{"compound": "SiO2 (silica)", "space_group": "C2/c, #15", "system": "uniaxial strain ε = -3% along [001]", "method": "PET-MAD-S 1.6+D3(BJ) (machine-learned potential)", "cell volume per atom [Å³ per atom]": 13.3, "lab value": "unstrained SiO2 (C2/c): volume = 17.22 Å³/atom (diffraction)"}
{"compound": "Mg2GeO4 (magnesium orthogermanate)", "space_group": "P-3m1, #164", "system": "(0001) in-plane biaxial strain of -1%", "method": "rigid-ion Morse (force field)", "E_strained − E_unstrained [meV atom⁻¹]": 1.467, "average of the two in-plane principal stresses (tension taken as positive) [GPa]": -2.126}
{"compound": "LaB2O4Cl", "space_group": "P-1, #2", "system": "pressurized to 4 GPa", "method": "PBEsol", "remark": "doubtful", "CBM effective mass [mₑ]": 4.75}
{"compound": "TaO2H", "space_group": "P4/mmm, #123", "method": "PBEsol", "ΔH_f [eV/atom]": -1.79}
{"compound": "Cr3CuN", "space_group": "Pm-3m, #221", "method": "PET-OMat-S (machine-learned potential)", "cell volume per atom [Å³ per atom]": 10.8}
{"compound": "Sb3B5N8", "space_group": "P3m1, #156", "method": "PBE+D3(BJ)", "cell volume per atom [Å³ per atom]": 11.8}
{"compound": "CoPdAgIn", "space_group": "F-43m", "system": "at 4 GPa", "method": "PBEsol", "cell volume per atom [Å³ per atom]": 15.1}
{"compound": "ordered AlP0.25As0.75", "space_group": "Pmm2, #25", "method": "PBEsol", "lowest zone-center optical phonon frequency (negative if imaginary) [cm-1]": 84.38}
{"compound": "ZrVC2", "space_group": "R-3m, #166", "method": "PBE", "ΔH_f [eV/atom]": -0.61}
{"compound": "t-tellurium", "system": "(10-10) in-plane biaxial strain of +0.5%", "method": "PBE+D3(BJ)", "lowest zone-center optical phonon frequency (negative if imaginary) [cm-1]": 79.69}
{"compound": "hexagonal cadmium telluride", "space_group": "P63mc, #186", "method": "PBE+SOC", "elastic stiffness coefficient c44 [GPa]": 10.87, "polycrystalline Poisson's ratio ν (Hill average)": 0.335, "polycrystalline longitudinal sound velocity [km s⁻¹]": 3.068, "S-wave velocity of the polycrystalline material [km s⁻¹]": 1.528, "Θ_D (elastic) [K]": 154.2, "lab value": "CdTe (F-43m): Poisson's ratio = 0.4; CdTe (phase not stated): Debye temperature = 158 K (low-temperature limit); CdTe (zincblende, F-43m): longitudinal speed of sound = 3.4 km/s (300 K), transverse speed of sound = 1.7 km/s (300 K)"}
{"compound": "CoIrCl6", "system": "sheet, +1.5% biaxial strain in its plane", "method": "HSE03", "VBM depth below vacuum [eV]": 7.34}
{"compound": "FePd3", "space_group": "Pmmm", "system": "on the lattice of FeCo3", "method": "PBEsol", "electronic density of states near the Fermi level (within about 0.2 eV) [states/eV per atom]": 0.921, "average v_F [10⁵ m/s]": 3.806, "spin polarization P close to the Fermi level [%]": 14.07, "maximum local spin moment [Bohr magnetons]": 2.462, "lab value": "unstrained FePd3 (AuCu3 type, Pm-3m): ordered moment = 2.73 μB (for Fe, literature value, atomic order possibly incomplete)"}
{"compound": "ordered Sn0.5Si0.5C", "space_group": "P3m1, #156", "system": "P3m1 configuration, 25% heteroatomic pairs", "method": "HSE06@PBE", "theoretical bandgap energy [eV]": 2.01}
{"compound": "VNiP", "space_group": "F-43m", "method": "PBE", "electronic density of states near the Fermi level (within about 0.2 eV) [states/eV per atom]": 0.878, "average v_F [10⁵ m/s]": 1.678, "spin polarization P close to the Fermi level [%]": 64.16, "maximum local spin moment [Bohr magnetons]": 1.515}
{"compound": "W4Mo3N7", "space_group": "P-6m2, #187", "method": "r2SCAN", "cell volume per atom [Å³ per atom]": 10.2}